- CrNiAs (space group P-62m), +2.25% [11-20]/[1-100] shear strain: DFT (PBE) magnetization M 0.94 Bohr magnetons per atom [measured: unstrained CrNiAs (P-62m): saturation moment per atom = 0.3713 μB (powder, 4.2 K, SQUID magnetometry)]
- Fe9Pt2Pd (space group P4/mmm): DFT (PBE) magnetization M 2.13 Bohr magnetons per atom
- Co5Ag6Cu (space group P3m1), -3.6% equibiaxial strain in (10-10): r2SCAN meta-GGA magnetization M 0.79 Bohr magnetons per atom
- Ca3CrFeO6 (space group R-3c): r2SCAN meta-GGA magnetization M 0.18 Bohr magnetons per atom
- orthorhombic MnFeP (space group Pnma): DFT (PBE) magnetization M 0.81 Bohr magnetons per atom
- CrFeAs2 (space group P-3m1), +1.5% equibiaxial strain in (0001): r2SCAN meta-GGA magnetization M 1.22 Bohr magnetons per atom
- V2Se5 (space group Cmmm): DFT (PBEsol) magnetization M 0.13 Bohr magnetons per atom
- TiVO4 (space group I-4m2), +2.25% [110]/[001] shear strain: DFT (PBE) magnetization M 0.17 Bohr magnetons per atom
- CrAuZn2 (space group P4/mmm): LDA (VWN) (remark: not the ground state) magnetization M 0.77 Bohr magnetons per atom
- MnFePdNi5 (space group P4/mmm): DFT-LDA (remark: doubtful) magnetization M 1.18 Bohr magnetons per atom
- Ni3Ag4 (space group I4/mmm), in the Ni3Cu4 lattice: SCAN magnetization M 0.14 Bohr magnetons per atom
- MnFe2CoNi12 (space group R-3m): DFT (PBEsol) magnetization M 1.13 Bohr magnetons per atom
- La3TiAl2O9 (space group P4/mmm): vdW-DF magnetization M 0.05 Bohr magnetons per atom
- Sr3Ru2O7 (space group I4/mmm), -3.6% uniaxial strain along [001]: DFT (PBEsol) magnetization M 0.31 Bohr magnetons per atom
- La2NiTiO6 (space group P4/mmm), external pressure of 6 GPa: DFT (PBEsol) magnetization M 0.04 Bohr magnetons per atom
- TiMnSi2 (space group P21), -1% uniaxial deformation along [001]: DFT (PBEsol) magnetization M 0.12 Bohr magnetons per atom
- BaSr2Ru3O9 (space group Cmmm): TPSS magnetization M 0.40 Bohr magnetons per atom
- NbTi2VO8 (space group Cmm2): DFT (PBE) magnetization M 0.17 Bohr magnetons per atom
- Sr2ZrRuO6 (space group I4/m), -4.5% equibiaxial strain in (001): r2SCAN meta-GGA magnetization M 0.20 Bohr magnetons per atom
- FeNi3B3 (space group Cc), -1.6% equibiaxial strain in (001): DFT (PBE) magnetization M 0.17 Bohr magnetons per atom
- V2CrCSb (space group Cmcm): DFT (PBE) magnetization M 0.00 Bohr magnetons per atom
- TiMn6Al3As3 (space group P-6m2): DFT-LDA magnetization M 0.83 Bohr magnetons per atom
- Ba2RuTaO6 (space group P4/mmm): DFT (PBEsol) magnetization M 0.09 Bohr magnetons per atom
- MnCoGa2 (space group I4/mmm), -0.75% uniaxial deformation along [001]: DFT (PBEsol) magnetization M 0.00 Bohr magnetons per atom [measured: unstrained MnCoGa2 (Fm-3m): saturation moment per atom = 0.335 μB (5 K, magnetometry)]